## Co5PtNi2 [I4/mmm]
GGA-PBEsol results
net magnetic moment μ: 1.27 μB per atom

## WNb6 [I4/mmm]
GGA-PBEsol results
V/N: 17.1 Å³ per atom

## Sn7Ge4Si [P3m1]
PET-OMat-S (machine-learned potential) results
remark: without LO-TO splitting
ω_max(Γ): 305 cm^-1

## C32H16B2Co2O8 [P-1], +3.6% uniaxial strain along [100], other dimensions held
HSE results
calculated smallest valence-to-conduction band gap at the same k-point: 2.744 eV

## Ru8Cu [I4/mmm]
LDA results
D(E) averaged from about 0.2 eV below to about 0.2 eV above E_F: 0.897 states/eV per atom

## VCoGe2 [P4/nmm]
SevenNet-0 (machine-learned potential) results
remark: doubtful: it relaxed to a cell whose proportions differ from the given one's by over 8%; without LO-TO splitting
ω_max(Γ): 278 cm^-1

## epsilon-cobalt monosilicide
PET-OMAD-S (machine-learned potential) results
longitudinal wave velocity of the polycrystalline aggregate: 7.506 km s⁻¹
transverse wave speed c_T in a polycrystalline solid: 4.181 km s⁻¹
Debye characteristic temperature from elastic data: 632.3 K
measured: Debye temperature = 625 K (single crystal, from elastic constants, from measured low-temperature elastic constants)

## TiAu3 [Pm-3m]
mBEEF results
formation enthalpy: -0.28 eV/atom